Task: estimate the TPSS result for CaI<sub>2</sub> (Pnnm).
Answer: volume 42.8 Å³ per atom

Task: estimate the vdW-DF2 result for Mo3Ag (Pm-3m).
Answer: volume 17.1 Å³ per atom

Q: What does LDA give for RuLu (Pm-3m)?
A: The volume is 17.2 Å³ per atom.
In experiments on RuLu (Pm-3m), the volume is 18.45 Å³/atom (diffraction).

Q: What does MACE-MPA-0 (machine-learned potential) give for Al (Fm-3m) (at 15 GPa)?
A: The volume is 14.5 Å³ per atom.
Experimentally, Al (Fm-3m) at ambient pressure has a volume of 16.60 Å³/atom (diffraction).

Q: What does LDA give for AlH<sub>3</sub> (R-3c) (at 1.5 GPa)?
A: The volume is 7.5 Å³ per atom.
When AlH3 (Pnnm) at ambient pressure is measured, the volume is 9.52 Å³/atom (293 K, diffraction).

Task: estimate the PBEsol result for NiAs-type CuSn (P6<sub>3</sub>/mmc).
Answer: volume 18.3 Å³ per atom
Measurements on it find a volume of 19.33 Å³/atom (diffraction).

Task: estimate the PET-OMat-S+D3(BJ) (machine-learned potential) result for delafossite GaCuO<sub>2</sub> (+1.2% [0001] uniaxial strain).
Answer: volume 11.2 Å³ per atom
As measured, unstrained GaCuO2 (R-3m) has a volume of 11.32 Å³/atom (diffraction).

Task: estimate the r2SCAN result for rock salt HfN (Fm-3m).
Answer: volume 11.6 Å³ per atom
Measurements on it find a volume of 11.53 Å³/atom (diffraction).